First-principles data

With r2SCAN+rVV10, we obtain for Y₃ScS₂Cl₄ (space group P3m1, trigonal) a net moment of 0.0 μB/atom.
With r²SCAN, we obtain for LiCaLaIr₃ (space group R3m, rhombohedral) (remark: the magnetic order is undecided) a net moment of 0.1 μB/atom.
Calculations on KAu(IO₃)₄ (space group P1, triclinic) with r²SCAN yield a net moment of 0.0 μB/atom.
Calculations on Rb2SiSb2 (space group Ibam) with r2SCAN+rVV10 yield a net moment of 0.0 μB/atom.
Experiment gives MnPtGe (P-62c) a saturation moment per atom of 1.1 μB (powder, 1.8 K, SQUID magnetometry). With r²SCAN, we obtain for MnPtGe (space group P6̄2m, hexagonal) (remark: the magnetic order is undecided) a net moment of 0.0 μB/atom.
With r²SCAN, we obtain for CsAg4Sb2 (space group Cmmm) a net moment of 0.0 μB/atom.
Calculations on Cd₂B₅O₉At·H₂O (space group P1, triclinic) with r²SCAN yield a net moment of 0.0 μB/atom.
With GGA-PBEsol, we obtain for Ca4Ga2As2S3 (space group R-3m) a net moment of 0.0 μB/atom.